We ran r2SCAN+rVV10 on Tl2Hg3S4 (space group P1) and found that its density is 8.02 g/cm³, its energy above competing phases is 74 meV/atom and its cohesive energy is 2.37 eV/atom.
When monoclinic NaH4BO4 (sodium tetrahydroxyborate) (space group Cc, no. 9) is calculated with r2SCAN+rVV10, the net magnetic moment is 0.00 μB per atom.
When monoclinic Li5PO (space group C2/m, no. 12) is calculated with r2SCAN+rVV10, the formation energy is -1.28 eV per atom.
Experiment gives Sr(OH)2 (Pnma) a formation enthalpy of -959 kJ/mol, or -1.988 eV/atom (298 K). When orthorhombic Sr(OH)2 (strontium hydroxide) (space group Cmc2_1, no. 36) is calculated with r2SCAN+rVV10, the formation energy is -1.94 eV per atom.
When tetragonal W2TaAs (space group P4/nmm, no. 129) is calculated with r2SCAN+rVV10, the formation energy is -0.21 eV per atom.
We ran r2SCAN+rVV10 on orthorhombic BiLi2O2I (space group Pmm2, no. 25) and found that its formation energy is -1.51 eV per atom.
We ran r²SCAN on tetragonal RuU2N2 (space group I4/mmm, no. 139) and found that its volume is 14.7 Å³ per atom.
We ran r2SCAN+rVV10 on triclinic Te15Br2Cl2 (space group P1, no. 1) and found that its net magnetic moment is 0.00 μB per atom.
When tetragonal CoSr2O3F (space group I4mm, no. 107) is calculated with r2SCAN+rVV10, the volume is 13.5 Å³ per atom.
When CrNiRh (space group P21/m) is calculated with r²SCAN, the net magnetic moment is 0.00 μB per atom.
When orthorhombic Ga2NiLa (space group Cmmm, no. 65) is calculated with r²SCAN, the shear modulus is 49 GPa and the Young's modulus is 124 GPa.
When RbSbOF4 (space group P-1) is calculated with r²SCAN, the density is 4.35 g/cm³ and the cohesive energy is 3.93 eV/atom.
We ran r²SCAN on Na2ICl3 (space group C2/m) and found that its formation energy is -1.45 eV per atom.
We ran r2SCAN+U on tetragonal MnCoK2O4 (space group I-4, no. 82) and found that its formation energy is -1.64 eV per atom.
We ran PBE on hexagonal GaAuHf (space group P-6m2, no. 187) and found that its formation energy is -0.51 eV per atom.
We ran r²SCAN on Cr2BeB2 (space group Immm) and found that its density is 5.53 g/cm³, its energy above competing phases is 33 meV/atom, its cohesive energy is 4.95 eV/atom and its states at Fermi level is 0.54 per eV per atom.
We ran HSE06 on monoclinic OsLa2LiO6 (space group C2/m, no. 12) and found that its volume is 12.2 Å³ per atom.
We ran r2SCAN+U on monoclinic CoNa2O3 (space group C2/m, no. 12) and found that its density is 4.21 g/cm³ and its energy above competing phases is 43 meV/atom.
In the lab, Mn2Na3SbO6 (C2/m) shows a volume of 11.72 Å³/atom (298 K, diffraction). We ran PBE on monoclinic Mn2Na3SbO6 (space group C2/m, no. 12) and found that its volume is 12.1 Å³ per atom.
When trigonal PdO2 (palladium dioxide) (space group P-3m1, no. 164) is calculated with vdW-DF-cx, the theoretical band gap of a free layer is 1.49 eV.
We ran r2SCAN+U on CdMnO2 (space group C2/m) and found that its net magnetic moment is 0.00 μB per atom.
We ran PBE with independent particles and HSE06's gap on B-type thulium oxide (gap: HSE06, wavelength: 589, thickness: 500) and found that its electronic permittivity by independent particles is 3.90.
We ran r²SCAN on tetragonal Al3AuCe (space group I4mm, no. 107) (remark: the magnetic order is undecided) and found that its net magnetic moment is 0.00 μB per atom.
When Cs7V2F11 (space group I4/mmm) is calculated with r2SCAN+U, the largest atomic moment is 2.27 μB, the magnetisation is 0.00 T and the lead of parallel spins over the best other order is -22 meV per magnetic atom.